Calculated properties

At the HISS level, W₂TaAl in No. 131 shows a calculated band gap of 0.00 eV.
At the MACE-MPA-0 (machine-learned potential) level, ordered Mg₄.₅Cd₀.₅In in No. 164 shows a shear modulus (Hill average) of 15.50 GPa, a Young's modulus (Hill average) of 40.72 GPa, an elastic constant C11 of 58.56 GPa, an elastic constant C12 of 26.24 GPa, an elastic constant C13 of 24.36 GPa and an elastic constant C33 of 60.34 GPa.
According to PBEsol, Mn₃FeAl₄ in No. 123 has a net moment of 0.75 μB/atom.
At the r²SCAN level, BaAu₂P₄ in No. 71 (on the lattice of BaNi2P4) shows a density of states within about 0.2 eV of the Fermi level of 0.322 states/eV per atom.
At the rSCAN level, ordered Mg₀.₂Cd₀.₈S₀.₄Te₀.₆ in No. 160 (remark: doubtful: it includes the strain energy of another functional's geometry) shows an energy of formation of -0.72 eV/atom.
At the r²SCAN level, Ca₅Cd in No. 123 shows a lattice constant a of 3.916 Å, a lattice constant c of 14.87 Å, a density of 2.278 g/cm³, a mean distance to the nearest neighbour of 3.613 Å and a mean distance from Cd to its 8 nearest neighbours of 3.310 Å.
According to HSE12s, Cs₂GeF₄Br₂ in No. 139 has a calculated band gap of 5.64 eV.
According to PBEsol+D3, BaAsH in P21/m (remark: doubtful: the gap is so narrow that the bands may be inverted) has a hole mass (harmonic mean over directions) of 0.235 m_e.
At the PBEsol level, Pb₅Ge₂S₅Se₂ in No. 160 (on the lattice of Pb5Sn2S5Se2) shows a calculated smallest direct gap of 0.359 eV.
At the GAM level, Na₃HCl₂ in No. 164 shows a lowest optical phonon at the zone centre (negative if imaginary) of 67.58 cm⁻¹, a mean electronic relative permittivity of 2.530, a long-wavelength refractive index (mean over directions) of 1.591 and a birefringence (extraordinary less ordinary index) of -0.023.
At the PBEsol level, SrHSCl in No. 186 shows a volume of 26.3 Å³/atom.
According to r²SCAN, zinc blende ZnS (+3% uniaxial strain along [110]) has a volume of 19.8 Å³/atom. Experiment gives unstrained ZnS (F-43m) a volume of 19.84 Å³/atom (diffraction).
At the vdW-DF-cx level, cadmium selenide in No. 225 (+1.2% biaxial strain in the (110) plane) (remark: without LO-TO splitting) shows a top optical phonon of 107 cm-1. As measured, unstrained CdSe (P63mc) has a zone-centre TO phonon of 170 cm⁻¹.
At the rVV10 level, AuAsS in No. 8 shows an energy of formation of 0.01 eV/atom.
At the HSE06 level, ordered In₀.₇₅Al₀.₂₅P in No. 25 shows a lattice constant a of 4.093 Å, a lattice constant b of 8.193 Å, a lattice constant c of 5.786 Å, a density of 4.239 g/cm³, a mean distance to the nearest neighbour of 2.461 Å and a mean distance from P to its 4 nearest neighbours of 2.509 Å.
According to SevenNet-l3i5 (machine-learned potential), VAu3 in Pm-3m has a bulk modulus of 117 GPa.
At the PBEsol level, ZrAlSe in No. 129 (on the lattice of ZrGaSe) (remark: without LO-TO splitting) shows a top optical phonon of 398 cm-1.
At the HSE06 level, Zr₂VIn₃ in No. 166 (on the lattice of Zr2VAl3) (remark: without LO-TO splitting) shows a top optical phonon of 418 cm-1.
At the r²SCAN0 level, ordered GaSBr₀.₅I₀.₅ in No. 25 shows a calculated band gap of 2.60 eV.
At the PET-OMAD-S (machine-learned potential) level, RuPt in No. 123 shows a transverse speed of sound in a polycrystal of 3.055 km/s and an elastic Debye temperature of 418.9 K.
According to HSE06, Ta3Ir4Cu in Pmmm has a lowest optical phonon at the zone centre (negative if imaginary) of 71.71 cm⁻¹.
According to HSE06, TiMnRu₂ in No. 123 has a volume of 14.0 Å³/atom.
At the LDA level, Cu₂CdSnS₂Te₂ in No. 42 (at 2 GPa) shows a volume of 23.7 Å³/atom.
At the rVV10 level, As₄Se₅ in No. 11 (at 3 GPa) shows a volume of 25.3 Å³/atom.
At the PBEsol level, LaPt₂Zn₂ in No. 123 shows a phonon-limited resistivity at 300 K of 19.5 μΩ cm.
At the rVV10 level, TiSTe in No. 186 (remark: without LO-TO splitting) shows a top optical phonon of 332 cm-1.
At the AM05 level, ordered Sr₁.₅Ca₂.₅RuN₄ in No. 1 (remark: doubtful: the gap is so narrow that the bands may be crossed or inverted) shows a calculated band gap of 0.03 eV.
At the SevenNet-l3i5 (machine-learned potential) level, chromium monoboride in No. 63 (+1.2% shear strain between [100] and [010]) shows an energy relative to the unstrained cell of 0.554 meV/atom and a shear stress of 1.798 GPa.
According to r²SCAN, ordered Ba₀.₅Sr₀.₅Ga₂ in No. 191 has a volume of 27.2 Å³/atom.
At the WC level, LaYAl₂In₂ in No. 164 (on the lattice of LaYZn2In2) shows a density of states within about 0.2 eV of the Fermi level of 0.501 states/eV per atom.
According to SCAN+rVV10, MoS3 in Imma has a volume of 18.9 Å³/atom.
At the PBEsol level, HfRh₂Zn in No. 225 shows a phonon-limited resistivity at 300 K of 14.1 μΩ cm.